Computed values

Ca2Pd3Si (space group R-3m, #166), ε_biax = -1% in the (11-20) plane / optB88-vdW / volume 18.3 Å³/atom
SiPtO4 (space group I41md) / DFT-LDA / volume 9.1 Å³/atom
AgHg2InSe4 (space group I-42m, #121) / GGA-PBEsol / volume 28.1 Å³/atom
Ca2SnSe3 (space group P-3m1, #164) / DFT-LDA / volume 25.1 Å³/atom
CsNa2LaI6 (space group R3, #146) / GGA-PBEsol / volume 43.8 Å³/atom
Cd2Si (space group Fm-3m, #225) / HISS / volume 21.9 Å³/atom
Ru2Ga3 (space group I4/mmm, #139) / HSE / volume 13.7 Å³/atom
Bi2Sb2S2Te3Se (space group Cm, #8) / rVV10 / volume 31.1 Å³/atom
Zr2VGa3 (space group R-3m, #166) / PET-OMat-S (machine-learned potential) / volume 17.3 Å³/atom
HfV3P2 (space group I4mm, #107) / MS-B86bl / volume 14.0 Å³/atom
Pt2Cu5Ni (space group I4/mmm, #139), ε_biax = -2% in the (100) plane / BEEF-vdW / volume 12.8 Å³/atom
PdAl2 (space group Fm-3m), +3.6% biaxial strain in the (001) plane / PET-MAD-S 1.6 (machine-learned potential) / volume 17.8 Å³/atom
BSeF (space group R3m, #160) / rev-vdW-DF2 / volume 16.1 Å³/atom
Ti6O (space group P-31m), +1.2% uniaxial strain along [0001] / r²SCAN+rVV10 / volume 15.2 Å³/atom [experimental value: unstrained Ti6O (P-31m): volume 15.43 Å³/atom (diffraction)]
Sc2NbZn (space group P4/mmm, #123) / r²SCAN+rVV10 / volume 19.3 Å³/atom
LuScSe2 (space group R3m, #160) / optB86b-vdW / volume 21.2 Å³/atom